DFT results

With r²SCAN, we obtain for In4 Mg4 Sn1 (I4/mmm) a cell length a of 9.810 Å and a c of 4.399 Å.
Calculations on Pd substituting for Si in CoNiSi (Pnma) (1 in 8) with GGA-PBEsol yield a cell length a of 4.887 Å, a b of 3.656 Å, a c of 7.165 Å, a mean distance between the dopant and its 10 nearest neighbours of 2.508 Å and a relative change in volume per atom of 2.030 %.
With r²SCAN, we obtain for ThIr2Ge2 (Cmme) a cell length a of 6.016 Å, a b of 6.025 Å and a c of 10.13 Å.
With r2SCAN+rVV10, we obtain for bismuth-site calcium (CaBi) in tetradymite-type Bi2Se2Te (1 in 14) a cell length a of 4.230 Å, a c of 29.76 Å, a mean distance between the dopant and its 6 nearest neighbours of 3.071 Å and a relative change in volume per atom of -0.481 %.
With GGA-PBEsol, we obtain for Bi3 Se2 Te2 (C2/m) a cell length a of 14.06 Å, a b of 4.355 Å, a c of 7.403 Å and a conventional unit-cell parameter β of 94.36 °.
With HSE06, we obtain for Rb1 S1 Tl1 (R3m) a cell length a of 4.371 Å and a c of 19.11 Å.
With r²SCAN, we obtain for mercury-site zinc (ZnHg) (site 1 of 4) in Cd3 Hg4 Mg1 Te8 (Pm) (1 in 8) a cell length a of 7.971 Å, a b of 4.611 Å, a c of 15.13 Å, a mean distance between the dopant and its 4 nearest neighbours of 2.688 Å and a relative change in volume per atom of -1.349 %.
Calculations on Al1 Cu5 Ti6 (P4mm) with r²SCAN yield a cell length a of 3.038 Å and a c of 18.88 Å.
Calculations on calcium-site cadmium (CdCa) (18-fold site) in Ca3 Pt4 Zn7 (P-1) (1 in 6) with r²SCAN yield a cell length a of 4.326 Å, a b of 7.978 Å, a c of 8.133 Å, a mean distance between the dopant and its 18 nearest neighbours of 3.303 Å and a relative change in volume per atom of -1.672 %.
Calculations on antimony-site germanium (GeSb) in cuprous hexafluoroantimonate (CuSbF6) (Fm-3m) (1 in 4) with r²SCAN yield a cell length a of 7.965 Å, a mean distance between the dopant and its 6 nearest neighbours of 1.827 Å and a relative change in volume per atom of -3.712 %.
With r²SCAN, we obtain for tellurium-site iodine (ITe) in Be2 Se1 Te1 (I-42d) (1 in 16) a cell length a of 5.420 Å, a c of 10.79 Å, a mean distance between the dopant and its 4 nearest neighbours of 2.605 Å and a relative change in volume per atom of 0.098 %.
With r²SCAN, we obtain for Fe substituting for Ru in VRu2Ga (Fm-3m) (1 in 16) a cell length a of 5.958 Å, a mean distance between the dopant and its 8 nearest neighbours of 2.542 Å and a relative change in volume per atom of -0.785 %.
With r²SCAN, we obtain for CdC4N2H4Cl2 (C2/m) a cell length a of 12.01 Å, a b of 7.576 Å, a c of 3.777 Å, a mass density of 2.550 g cm⁻³, a mean NN distance of 1.461 Å and a conventional unit-cell parameter β of 93.15 °. Experiment gives it a = 11.962, b = 7.571 Å (single crystal, 295 K, single-crystal X-ray diffraction, on the paper's own axes).
Calculations on vanadium-site phosphorus (P_V) (site 1 of 3) in Ba2 O9 V3 (P21) (1 in 6) with r²SCAN yield a cell length a of 8.165 Å, a b of 5.918 Å, a c of 9.370 Å, a mean distance between the dopant and its 4 nearest neighbours of 1.551 Å and a relative change in volume per atom of -2.042 %.
With r²SCAN, we obtain for cobalt-site copper (CuCo) in Co2 Ni1 Si4 Ti2 (P-3m1) (25% Cu) a cell length a of 3.846 Å, a c of 9.784 Å, a mean distance between the dopant and its 8 nearest neighbours of 2.430 Å and a relative change in volume per atom of 1.639 %.
Calculations on C1 Nb6 S7 (Pm) (far pair) with r²SCAN yield a cell length a of 9.456 Å, a b of 6.821 Å, a c of 9.638 Å and a shortest C···C pair distance d_min of 4.362 Å.